zinc-blende SiGe (F4̄3m) was studied in PET-OMAD-S (machine-learned potential), where its volume equals 21.2 Å³/atom.

In₂GaAlO₆ (Cm) was studied in MACE-MPA-0 (machine-learned potential), where its energy of formation equals -2.05 eV/atom.

Within PET-MAD-S 1.6+D3(BJ) (machine-learned potential), GaB5N3Sb3 (C2) is found to have a lowest optical phonon at the zone centre (negative if imaginary) of -80.90 cm⁻¹.

TiSiO₄ (titanium orthosilicate) (Pmma) was studied in MACE-MPA-0 (machine-learned potential), where its lowest optical phonon at the zone centre (negative if imaginary) equals -104.0 cm⁻¹.

Within DFT-PBE, FePtNi (P3m1) ((0001) biaxial strain, ε = -0.5%) is found to have a density of states within about 0.2 eV of the Fermi level of 0.875 states/eV per atom, a mean Fermi velocity of 4.010 10⁵ m/s, a spin polarisation near the Fermi level of -58.42 %, a largest spin moment on one atom of 2.818 μB, an energy relative to the unstrained cell of 0.814 meV/atom and a mean in-plane stress, positive in tension of -2.060 GPa.

Within rev-vdW-DF2, 3R-molybdenum(IV) selenide ((0001) biaxial strain, ε = -0.75%) is found to have a hole mass (harmonic mean over directions) of 1.003 m_e, an energy relative to the unstrained cell of 1.533 meV/atom and a mean in-plane stress, positive in tension of -1.564 GPa. Experiment gives MoSe2 (phase not stated) a hole mass of 0.75 m_e (monolayer, spin-resolved, heavier of two spin-split valence bands).

Within DFT-PBEsol, ThSbTe (P4/nmm) (+2% (100) biaxial strain, out-of-plane dimension fixed) is found to have a computed band gap of 0.00 eV.

ReSSe (P6̄m2) (in the WSSe lattice) was studied in PBE+D3(BJ), where its net moment equals 0.07 μB/atom.

CeNi₄Cd (F4̄3m) (+0.75% [001] uniaxial strain) was studied in DFT-PBE (remark: without LO-TO splitting), where its top optical phonon equals 282 cm-1.

Within MACE-MPA-0 (machine-learned potential), α′-CoFe ((001) biaxial strain, ε = -1%) is found to have a volume of 11.6 Å³/atom. In the lab, unstrained CoFe (Pm-3m) shows a volume of 11.66 Å³/atom (diffraction).

Within DFT-PBEsol, CsRbClI (P4mm) ((001) biaxial strain, ε = -1.2%) is found to have a lattice constant a of 4.931 Å, a lattice constant c of 7.588 Å, a density of 3.427 g/cm³, a mean distance to the nearest neighbour of 3.355 Å, a shortest distance from Rb to its first shell of neighbours of 3.208 Å and a longest distance from Rb to its first shell of neighbours of 3.508 Å.

Within PET-OMAD-S (machine-learned potential), Ge₅STe₄ (I4/mmm) is found to have a lowest optical phonon at the zone centre (negative if imaginary) of -144.2 cm⁻¹.

Within DFT-PBEsol, ScPb₂NbO₆ (Amm2) ((001) biaxial strain, ε = +2%) is found to have a lattice constant a of 8.194 Å, a lattice constant b of 5.910 Å, a lattice constant c of 5.805 Å, a density of 7.659 g/cm³, a mean distance to the nearest neighbour of 2.035 Å and a longest distance from Pb to its first shell of neighbours of 2.459 Å.

Mg₂HfNbO₆ (P4/mmm) was studied in SevenNet-0 (machine-learned potential), where its lowest optical phonon at the zone centre (negative if imaginary) equals -259.9 cm⁻¹.

Sr₂HfTiO₆ (Amm2) (-3% [010] uniaxial strain) was studied in DFT-PBE (remark: doubtful: the k-points may have missed a band edge, or a crossing of bands), where its mean electron mass equals 1.74 m_e.

MgSn₅O₆ (P4mm) was studied in revPBE+D3 (remark: doubtful: it includes the strain energy of another functional's geometry), where its energy of formation equals -1.35 eV/atom.

Within DFT-PBE, hexagonal lithium iodide is found to have a lattice constant a of 4.566 Å, a lattice constant c of 7.400 Å, a density of 3.327 g/cm³, a mean distance to the nearest neighbour of 2.788 Å, a shortest distance from I to its first shell of neighbours of 2.788 Å and a longest distance from I to its first shell of neighbours of 2.793 Å. As measured, LiI (Fm-3m) has a density of 4.08 g/cm³ (theoretical density). As measured, LiI (P63mc) has a = 4.514, c = 7.311 Å (film, X-ray diffraction).

An ultrathin sheet of WMoSe₄ (in the WMoS₄ lattice) was studied in DFT-PBE, where its electron affinity equals 3.66 eV.

Sb₂SSeTe (R3m) ((0001) biaxial strain, ε = -0.75%) was studied in PBE+D3(BJ), where its computed band gap equals 0.59 eV.

BaPbSn₂O₆ (Pmm2) was studied in HSE06@PBE, where its computed smallest direct gap equals 3.410 eV.

A sheet of Zr3SeS5 was studied in DFT-PBE, where its electron affinity equals 5.24 eV.

Within PBE+D3, Hg₃SSeTe (P3m1) is found to have a lowest optical phonon at the zone centre (negative if imaginary) of 11.93 cm⁻¹.

Within PET-OMAD-S+D3(BJ) (machine-learned potential), In₄Te₂SeS (Cm) is found to have a bulk modulus of 32 GPa.

ZrGeO4 (P-4m2) was studied in GW (G0W0 from PBEsol), where its computed band gap equals 2.27 eV.